DFT results

When Rh8Eu3B6 (space group Fmmm) is calculated with PBE+U, the volume is 14.1 A^3/atom. Measurements on it find a volume of 13.71 Å³/atom (diffraction).